Simulation summary

Within DFT (PBEsol), Y2Sc3N5 [C2/m] is found to have a cell length a of 10.87 Å, a lattice parameter b of 3.268 Å, a lattice parameter c of 8.022 Å, a crystal density of 5.117 g/cm^3, an average distance from each atom to its closest neighbor of 2.263 Å and an angle between the a and c axes of the conventional cell of 119.4 °. A 2D form of PbHgTe$_{2}$ [No. 156] (number of layers: 2) was studied in r²SCAN+D3(BJ), where its theoretical electronic band gap equals 0.3 eV. the (010) HfTiNbN$_{3}$ surface [No. 44] (film thickness 6.5 Å) was studied in DFT (PBE), where its work function equals 2.6 eV. Within PW91, GeSn2SiO8 [Pmmm] (remark: doubtful: it includes the strain energy of another functional's geometry) is found to have a mixing energy relative to GeSi$_{3}$O$_{8}$ and GeSn$_{3}$O$_{8}$ in the Pmmm structure of 57.34 meV/atom. Within rev-vdW-DF2, ordered W$_{0.5}$Mo$_{0.5}$PI [No. 26] is found to have a theoretical electronic band gap of 0.0 eV. The (100) surface of orthorhombic ZnGeN2 [Pna21] (5.5 Å film) was studied in optB88-vdW, where its IP equals 5.9 eV. Within DFT (PBEsol), N substituting for O (site 1 of 3) in Ti3SnO8 [Immm] (3.12% N) is found to have a total magnetization of the cell of 1 Bohr magnetons and a maximum atom-resolved spin moment of 0.566 Bohr magnetons. Hf$_{2}$Ti$_{4}$C$_{3}$N$_{3}$ [No. 1] was studied in DFT (PBEsol), where its mean density of states in a window of roughly ±0.4 eV centred on E$_{F}$ equals 0.294 states/eV per atom. Within r²SCANh, the (100) KAgSb$_{2}$S$_{4}$ surface [No. 5] (film thickness 17.1 Å) is found to have an IP of 5.5 eV. Within DFT (PBE), a (10-11) film of CaZn2Sb2 (about 14 Å thick, with Mg for the outermost Zn) is found to have an average distance from each atom to its closest neighbor of 2.805 Å, a thickness d from the bottommost to the topmost atom of 11.82 Å and a nearest-neighbour distance from a substitution site to the rest of the slab of 2.708 Å. Within MS2, the (010) surface of Ca2PbO4 [Pbam] (14.6 Å film) is found to have an electron affinity χ of 3.2 eV. Within PBE0@PBE, a 2D form of ordered W$_{0.5}$Mo$_{0.5}$Te$_{2}$ [No. 12] (1-layer-thick film) is found to have a theoretical electronic band gap of 2.3 eV. Within PET-OMat-S (machine-learned potential), AuCuSn$_{2}$ [No. 164] is found to have a B$_{0}$ of 74 GPa. The (110) surface of CoAuCuIn [F-43m] (4.3 Å film) was studied in DFT-LDA, where its surface energy equals 1.3 J m⁻². Within DFT (PBE), Nb$_{2}$CN [No. 12] is found to have an atomic volume of 11 Å³/atom. Within PET-MAD-S 1.6 (machine-learned potential), the (11-20) Ge$_{3}$C surface [No. 156] (film thickness 7.2 Å) is found to have a surface energy of 0.7 J m⁻². A 2D form of ordered Ta$_{0.5}$Nb$_{0.5}$SSe [No. 8] (number of layers: 2) was studied in DFT (PBEsol), where its mean density of states in a window of roughly ±0.2 eV centred on E$_{F}$ equals 0.695 states/eV per atom. A neutral La vacancy in rhombohedral LaAlO$_{3}$ [No. 167] (40-atom simulation cell) was studied in DFT (PBE) (remark: doubtful: the moment doesn't fit the electron count, so bands are partly filled on this k-mesh), where its total magnetization of the cell equals 1.664 Bohr magnetons and its maximum atom-resolved spin moment equals 0.082 Bohr magnetons. Substitutional P on the S site in PtS [No. 131] (1-in-16 doping, with -0.75% equibiaxial strain parallel to (001)) was studied in SevenNet-0 (machine-learned potential), where its energy of substitution equals -0.2 eV. Within DFT (PBEsol), KFe2As2 [I4/mmm] is found to have a mean density of states in a window of roughly ±0.4 eV centred on E$_{F}$ of 0.751 states/eV per atom, a near-E$_{F}$ spin polarization of -58.13 % and a maximum atom-resolved spin moment of 0.905 Bohr magnetons. Within PBE+D3(BJ), a 2D form of ordered GaTe$_{0.5}$Se$_{0.5}$ [No. 156] (1-layer-thick film) (remark: doubtful) is found to have an IP of 5.1 eV. Within BLYP, the (001) rock-salt SnSe surface [No. 225] (film thickness 15.0 Å) is found to have an electron affinity χ of 3.5 eV. As measured, SnSe (orthorhombic (GeS-type, Pnma)) has an electron affinity of 4.03 eV ((100) face, photoemission plus optical absorption). A neutral N vacancy (site 1 of 8) in ordered Si$_{0.5}$Ge$_{2.5}$N$_{4}$ [No. 6] (28-atom simulation cell) was studied in DFT (PBE) (remark: doubtful: the moment doesn't fit the electron count, so bands are partly filled on this k-mesh), where its total magnetization of the cell equals 0.890 Bohr magnetons and its maximum atom-resolved spin moment equals 0.160 Bohr magnetons. BeCd$_{4}$Se$_{2}$Te$_{3}$ [No. 8] was studied in r2SCAN meta-GGA, where its electron effective mass m* equals 0.12 m_0. A 2D form of ordered W$_{0.5}$Mo$_{0.5}$Se$_{2}$ [No. 51] (number of layers: 4) was studied in optB88-vdW, where its IP equals 5.1 eV. Within r2SCAN meta-GGA, ordered In$_{0.6}$Ga$_{0.4}$P$_{0.6}$As$_{0.4}$ [No. 44] is found to have a theoretical maximum bandgap in the neighbourhood of the Fermi energy of 0.791 eV and a theoretical electronic gap between occupied and empty levels of 0.791 eV. The (010) surface of SiO2 [Pna21] (7.1 Å film) was studied in DFT-LDA, where its electron affinity χ equals 4.2 eV. In experiments on SiO2 (amorphous), the electron affinity is 0.9 eV (300 K, approximate). layered lithium cobalt oxide was studied in DFT (PBE), where its atomic volume equals 8 Å³/atom. When it is measured, the volume is 8.04 Å³/atom (298 K, diffraction). A sheet of InTe was studied in DFT (PBE), where its electron affinity χ equals 4.0 eV. Within MACE-MPA-0 (machine-learned potential), a neutral B self-interstitial in B27 FeB (Fe-rich case, periodic cell with 32 atoms) is found to have an E$_{form}$ of 3.3 eV. Within MACE-MPA-0+D3(BJ) (machine-learned potential), a 2D form of ordered BiBr$_{1.5}$I$_{1.5}$ [No. 8] (1-layer-thick film) is found to have a cleavage energy of 0.2 J m⁻². A 2D form of SnCuO$_{2}$ [No. 99] (1-layer-thick film) was studied in PBE+D3(BJ) (remark: doubtful), where its work function equals 5.2 eV.